First-principles data

Calculations on Ba3MnNbO7 [Aea2] with PBE+U yield a lattice constant a of 5.797 Å, a lattice constant b of 5.797 Å and a lattice constant c of 21.92 Å.

With optB86b-vdW, we obtain for PtS₂ [No. 164] (remark: without LO-TO splitting) a top optical phonon of 329 cm-1. Experimentally, PtS2 (P-3m1) has a highest zone-centre phonon of 343 cm⁻¹ (film, Raman).

With MACE-MPA-0 (machine-learned potential), we obtain for Cd₃In₂SiO₈ [No. 8] ((100) in-plane biaxial strain of +2%) a volume of 14 Å³/atom.

With HSE06@PBE, we obtain for a 2D sheet of ordered HfTe₀.₅Se₀.₅S (under an in-plane biaxial strain of +0.5%) an ionization energy of 6.0 eV.

Calculations on RbAgBr₂ [No. 164] with PET-OMat-S (machine-learned potential) (remark: without LO-TO splitting) yield a top optical phonon of 109 cm-1.

With PET-OMat-S (machine-learned potential), we obtain for ordered Mg₀.₅Cd₀.₅Se₀.₇₅Te₀.₂₅ [No. 8] ((001) in-plane biaxial strain of +1.2%) an energy relative to the unstrained cell of 1.508 meV/atom and a mean in-plane stress, positive in tension of 0.656 GPa.

With PBEsol, we obtain for CaAl₂ZrO₆ [No. 155] a calculated smallest direct gap of 3.686 eV.

With PET-OMat-S (machine-learned potential), we obtain for ordered CoNiSi₀.₅Ge₀.₅ [No. 187] a lowest optical phonon at the zone centre (negative if imaginary) of 100.7 cm⁻¹.

With r2SCAN, we obtain for HfTi2TaSi4 [Pmmm] a density of states within about 0.2 eV of the Fermi level of 0.534 states/eV per atom.

Calculations on ordered Sc₀.₅Ga₀.₂₅Al₀.₂₅N [No. 123] with PBEsol (remark: doubtful) yield a lowest optical phonon at the zone centre (negative if imaginary) of 115.3 cm⁻¹, a mean electronic relative permittivity of 11.63 and a long-wavelength refractive index (mean over directions) of 3.410.

Calculations on ZrGeSi₂O₈ [No. 12] (under 2 GPa) with r2SCAN yield a calculated band gap of 3.6 eV.

With PBEsol, we obtain for Y2Sc5InN8 [Cmmm] (+1.5% shear strain between [010] and [001]) a calculated smallest direct gap of 0.363 eV.

With WC, we obtain for Ag [No. 229] a volume of 17 Å³/atom. Experimentally, Ag (Fm-3m) has a volume of 17.05 Å³/atom (293 K, diffraction).

Calculations on Na₂MnCoO₃ [No. 19] with PBE+U yield a largest spin moment on one atom of 4.490 μB.

With r2SCAN, we obtain for CuAuSn₈ [No. 21] an energy of formation of 0.1 eV/atom.

Calculations on BaAu₄As₂ [No. 166] with MACE-MPA-0 (machine-learned potential) (remark: without LO-TO splitting) yield a top optical phonon of 123 cm-1.

Calculations on TiSiC₂ [No. 156] with PBEsol yield a calculated smallest direct gap of 1.039 eV.

Calculations on a 2D sheet of PbI₂ with LDA+SOC yield a calculated band gap of 1.9 eV.

With r2SCAN, we obtain for CaF2-type CoSi₂ ((001) in-plane biaxial strain of +1.6%) a lowest optical phonon at the zone centre (negative if imaginary) of 318.2 cm⁻¹.

With PBEsol, we obtain for ScInGaN₃ [No. 156] a static permittivity of 47.

With HSE06@PBE, we obtain for a 2D sheet of PbO (lattice fixed to that of SnO) a calculated smallest direct gap of 3.721 eV.

Calculations on zinc blende GaAs with r2SCAN yield a volume of 23 Å³/atom. Measurements on it find a volume of 22.59 Å³/atom (diffraction).

Calculations on MnFePtNi [No. 47] ((100) in-plane biaxial strain of +2%) with revPBE (remark: not the ground state) yield a calculated band gap of 0.0 eV.

Calculations on La₂TaAsO₈ [No. 8] ((001) in-plane biaxial strain of -1%) with PBEsol yield a longest distance from O to its first shell of neighbours of 1.983 Å and a strain normal to the (001) plane of 1.342 %.